DFT results

r2SCAN+rVV10 run on CoSiSO2 (space group Pmc21), pressure: 4 GPa (remark: without LO-TO splitting) finished: highest Γ-point phonon frequency = 966 cm^-1
PBEsol run on AlB2N2P (space group I-4m2), -1.5% uniaxial deformation along [110] finished: lowest q = 0 optical phonon frequency ν_opt (minus sign if imaginary) = 277.2 cm^-1, orientation-averaged phonon thermal conductivity at room temperature = 76.92 W/m·K, 300 K lattice thermal conductivity (LTC) transverse to the c axis = 84.24 W/m·K, isotropic average of the lattice thermal conductivity tensor at room temperature in the absence of isotopic disorder = 79.31 W/m·K
r2SCAN run on CsCl-type RuZr finished: DOS near E_F (about ±0.4 eV) = 0.319 states/eV per atom, highest phonon frequency at q = 0 for the cell used in the calculation = 226.0 cm^-1
PBEsol run on Cs3Ga3SbAs2H3 (space group R3) finished: average volume per atom = 24.9 Å^3/atom
LDA run on 3R-niobium diselenide, (0001) plane strained biaxially by +1% finished: average volume per atom = 21.0 Å^3/atom; vs measured: unstrained NbSe2 (R3m): volume 21.62 Å³/atom (diffraction)
r2SCAN run on AlIn2Sc2N5 (space group R-3m), pressure: 3 GPa (remark: without LO-TO splitting) finished: highest Γ-point phonon frequency = 691 cm^-1
r2SCAN run on SnGeSi2O8 (space group Cmmm) finished: direction-averaged hole mass m_h (harmonic mean) = 1.354 m_e
HSE06 run on PtIr3 (space group Cmmm) finished: DOS near E_F (about ±0.2 eV) = 0.881 states/eV per atom, mean carrier speed at the Fermi energy = 5.860 10⁵ m/s
PBEsol run on PdSrF6 (space group Fm-3m), (001) plane strained biaxially by +3% finished: lowest q = 0 optical phonon frequency ν_opt (minus sign if imaginary) = 22.57 cm^-1, average electronic part of the relative permittivity = 2.213, polarization-averaged long-wavelength refractive index = 1.488, birefringence (n_e − n_o) = 0.008
r2SCAN run on TaV3 (space group Fm-3m) finished: DOS near E_F (about ±0.2 eV) = 1.679 states/eV per atom, mean carrier speed at the Fermi energy = 3.884 10⁵ m/s, free-carrier plasma energy averaged over all directions = 7.600 eV, product of resistivity and electron mean free path, averaged over directions = 3.922 10⁻¹⁶ Ω m²
PBEsol run on TaLiN2 (space group I-42d) finished: bulk modulus K = 79 GPa
PBEsol run on ordered AlAs0.8Sb0.2 (space group Imm2) finished: average volume per atom = 24.0 Å^3/atom
r2SCAN run on orthorhombic cesium lead bromide (space group Pnma), -1.2% uniaxial deformation along [100] finished: strain energy E_s = 0.228 meV atom⁻¹, σ (uniaxial, tension positive) = -0.160 GPa
PBEsol run on Cr3N (space group P6322), (0001) plane strained biaxially by -3% finished: DOS near E_F (about ±0.2 eV) = 0.899 states/eV per atom, strain energy E_s = 29.56 meV atom⁻¹, ⟨σ_∥⟩ (tension positive) = -16.71 GPa
r2SCAN run on TiHf2GeO8 (space group C222) (remark: without LO-TO splitting) finished: highest Γ-point phonon frequency = 857 cm^-1
PBEsol+DMFT run on Ru4NiCo3 (space group Im-3m) finished: maximum dynamically screened moment of a d shell in the paramagnetic state = 1.250 μ_B, highest instantaneous on-site magnetic moment of the d electrons = 1.783 μ_B, quasiparticle mass renormalisation = 2.924